Computed values

| formula | space group | case | theory | remark | result | experiment |
|---|---|---|---|---|---|---|
| Zn3SeTe2 | C222 | -1.5% biaxial strain in the (001) plane | GLLB-SC | - | calculated minimum direct band gap 0.888 eV | - |
| Ba2NiCuAs2 | P-6m2 | on the lattice of Sr2NiCuAs2 | PBEsol | - | density of electronic states g(E) within roughly 0.2 eV on either side of the Fermi level 0.594 states/eV per atom | - |
| Y-Pt-In compound Y2Pt4In3 | P-3m1, No. 164 | - | SevenNet-l3i5 (machine-learned potential) | doubtful: it relaxed to a cell whose proportions differ from the given one's by over 8% | lowest zone-center optical phonon frequency (negative if imaginary) -40.10 cm⁻¹ | - |
| Y-V-Al compound YV2Al4 | I4/mmm, No. 139 | - | r2SCAN | - | crystallographic density Dx 4.242 g/cc; average nearest-neighbor distance 2.659 Å; a 6.720 Å; cell parameter along the c axis 5.180 Å; average of the 10 shortest interatomic distances from the V site 2.721 Å | - |
| orthorhombic lanthanum orthotantalate | - | uniaxial [100] strain of -3% | r2SCAN | - | a 3.837 Å; lattice parameter b 14.76 Å; cell parameter along the c axis 5.762 Å; crystallographic density Dx 7.816 g/cc; average nearest-neighbor distance 2.018 Å; shortest Ta nearest-neighbour distance 1.891 Å | LaTaO4 (Cmc21): a = 3.935, b = 14.757, c = 5.633 Å (diffraction, on the paper's own axes) |
| C8H6Br4 | P-1, No. 2 | - | LDA | - | mh* (harmonic average over directions) 2.132 m₀ | - |
| CoBi2CrO6 (cobalt bismuth chromium oxide) | P-1, No. 2 | - | PBE+U | - | formation energy from the elements -1.69 eV/atom | - |
| V-Pd-Ag-Au compound V4Pd4AgAu3 | C2, No. 5 | (001)-plane biaxial strain: +0.5% | r2SCAN | - | calculated E_gap 0.00 eV | - |